Calculated properties

When triclinic C15H18N4 (space group P-1, #2) is calculated with r2SCAN+rVV10, the V/N is 8.5 Å³ per atom.
We ran r2SCAN+U on monoclinic Rb2UBr6 (space group P21/c, #14) and found that its V/N is 38.9 Å³ per atom.
We ran r2SCAN on orthorhombic NbMo (space group Imma, #74) and found that its V/N is 16.7 Å³ per atom.
When Cs2ZnNiF6 (space group R-3m) is calculated with r2SCAN+U, the V/N is 15.9 Å³ per atom.
We ran r2SCAN on orthorhombic V4CrIr (space group Cmmm, #65) and found that its V/N is 13.0 Å³ per atom.
When hexagonal Rb2USi3O9 (space group P63/m, #176) is calculated with r2SCAN+U, the V/N is 16.0 Å³ per atom.
When trigonal Rb3Cd2PdF9 (space group P-3m1, #164) is calculated with r2SCAN, the V/N is 16.9 Å³ per atom.
When cubic K2LiVCl6 (space group Fm-3m, #225) is calculated with r2SCAN+U, the V/N is 23.8 Å³ per atom.
When monoclinic KSr2NpBr8 (space group P2/m, #10) is calculated with r2SCAN+rVV10, the V/N is 37.2 Å³ per atom.
When hexagonal Sc3RhPd2Sn3 (space group P-62m, #189) is calculated with r2SCAN, the V/N is 19.1 Å³ per atom.
We ran r2SCAN+rVV10 on tetragonal K3CdBr5 (space group I4/mcm, #140) and found that its V/N is 32.3 Å³ per atom.
We ran r2SCAN on VCrRhIr (space group Pmmm) and found that its V/N is 13.5 Å³ per atom.
We ran r2SCAN+rVV10 on monoclinic TlCuPuSeS2 (space group P21/m, #11) and found that its V/N is 25.1 Å³ per atom.
When trigonal CsCuCdCl6 (space group P312, #149) is calculated with r2SCAN+rVV10, the V/N is 30.8 Å³ per atom.
When tetragonal Ba2IrAgC (space group P4/mmm, #123) is calculated with r2SCAN, the V/N is 26.7 Å³ per atom.
When monoclinic Th(SO4)2·9H2O (space group P21/m, #11) is calculated with r2SCAN+rVV10, the V/N is 9.0 Å³ per atom. In experiments on Th(SO4)2·9H2O (P21/m), the volume is 9.27 Å³/atom (298 K, diffraction).
We ran r2SCAN on cubic Pd7O8 (space group Pm-3, #200) and found that its V/N is 12.2 Å³ per atom.
When orthorhombic (NH4)2VOF4 (space group Pna21, #33) is calculated with r2SCAN+U+rVV10, the V/N is 7.9 Å³ per atom.
When tetragonal AcRuOsSi2 (space group I-4m2, #119) is calculated with r2SCAN, the V/N is 19.0 Å³ per atom.
When cubic Ca3Rh4Ga4 (space group I-43m, #217) is calculated with r2SCAN, the V/N is 19.9 Å³ per atom.
When tetragonal PdAg8 (space group I4/mmm, #139) is calculated with r2SCAN, the V/N is 17.0 Å³ per atom.
When monoclinic Ba3P3N7 (space group P2/c, #13) is calculated with r2SCAN, the V/N is 15.1 Å³ per atom.
We ran r2SCAN on monoclinic Zr2Ni2InSb (space group Pm, #6) and found that its V/N is 19.0 Å³ per atom.
We ran r2SCAN on monoclinic La3Ni4Al7 (space group C2/m, #12) and found that its V/N is 18.3 Å³ per atom.